Calculated properties

Compound	Space group	Case	measured	Functional	Result
Al<sub>2</sub>SeS	P-3m1	-	-	LDA (VWN)	calculated smallest direct gap 2.227 eV
C<sub>6</sub>H<sub>13</sub>ClN<sub>2</sub>	Cmc2<sub>1</sub>	P = 1 GPa	C6H13ClN2 (Cmc21) at ambient pressure: volume 8.37 Å³/atom (120 K, diffraction)	MACE-MPA-0+D3(BJ) (machine-learned potential)	volume 9 Å³/atom